Simulation summary

With PBEsol, we obtain for CoPd<sub>2</sub>RuSi<sub>8</sub> (P4mm, #99) a lattice parameter along the a axis of 3.847 Å, a lattice constant c of 11.86 Å, a density ρ of 5.652 g/cm³, an average distance from each atom to its closest neighbor of 2.387 Å, a shortest center-to-vertex distance in the Si coordination polyhedron of 2.286 Å and a longest Si bond length in the first coordination shell of 2.953 Å.
With PBEsol, we obtain for clinopyroxene GeMgO<sub>3</sub> (C2/c, #15) a lattice parameter along the a axis of 9.620 Å, a length of lattice vector b of 8.949 Å, a lattice constant c of 5.179 Å, a density ρ of 4.396 g/cm³, an average distance from each atom to its closest neighbor of 1.806 Å and a β (conventional cell) of 100.8 °. Experimentally, it has a = 9.59, b = 8.923, c = 5.155 Å (high clinopyroxene, 40 K, X-ray powder diffraction, on the paper's own axes). Experimentally, GeMgO3 (ilmenite, R-3) has a density of 4.97 g/cm³.
With LDA, we obtain for GaInN<sub>3</sub>Y (P3m1, #156) (on the lattice of YScInN3) an average electron effective mass of 0.13 m_0.
With PBE, we obtain for Al<sub>6</sub>Mg<sub>4</sub>O<sub>12</sub>S (I-43m, #217) an average electron effective mass of 0.39 m_0.
Calculations on SiC (P3m1) with non-SCC DFTB (tight binding) yield an atomic volume of 10.5 A^3/atom. When SiC (24-layer polytype, R3m) is measured, the volume is 10.37 Å³/atom (diffraction).
With PBE+U, we obtain for AgKNiO<sub>2</sub> (Cccm, #66) an atomic volume of 16.0 A^3/atom.
Calculations on BiFeMnO<sub>6</sub>Sr (R3, #146) with PBE yield a net magnetization of 0.80 μB per atom.
Calculations on rock-salt CaTe (Fm-3m) (+1% uniaxial strain along [001]) with r2SCAN yield a lowest q = 0 optical phonon frequency ν<sub>opt</sub> (minus sign if imaginary) of 147.3 1/cm.
With r2SCAN+D4, we obtain for a nanosheet of Sb<sub>2</sub>Te<sub>3</sub> (remark: doubtful) an orientationally averaged effective hole mass (harmonic average) of 0.474 m_0.
Calculations on CaHfO<sub>6</sub>PbZr (I-4, #82) (on the lattice of SrPbZrHfO6) with r2SCAN (remark: doubtful) yield an average electron effective mass of 0.47 m_0.
With PBEsol, we obtain for HfMg<sub>2</sub>O<sub>6</sub>Ti (R3, #146) (remark: doubtful) an average electron effective mass of 3.66 m_0.
With r2SCAN, we obtain for BaO<sub>3</sub>Sn (I4/m, #87) a theoretical VBM–CBM gap of 2.08 eV. In experiments on BaO3Sn (perovskite, Pm-3m), the band gap is 3.1 eV.